Cu4AgZn5 (#123)
functional: DFT-r2SCAN
cell volume per atom: 13.1 Å^3/atom

ErBiO3 (Ibca)
functional: DFT-HSE06
cell volume per atom: 15.7 Å^3/atom

Pd4Au3Ga (#139)
functional: DFT-r2SCAN
cell volume per atom: 15.8 Å^3/atom

Hf3PbN (#63)
functional: DFT-r2SCAN
cell volume per atom: 18.5 Å^3/atom

HgIn2O4 (Fd-3m)
functional: DFT-r2SCAN
cell volume per atom: 14.3 Å^3/atom

Cu2GeTe3 (Imm2)
functional: DFT-r2SCAN
cell volume per atom: 27.1 Å^3/atom

AgAu5 (#12)
functional: DFT-r2SCAN
cell volume per atom: 17.5 Å^3/atom

FeAl2O4 (#141)
functional: DFT-r2SCAN
cell volume per atom: 9.6 Å^3/atom
lab value: FeAl2O4 (Fd-3m): volume 9.69 Å³/atom (diffraction)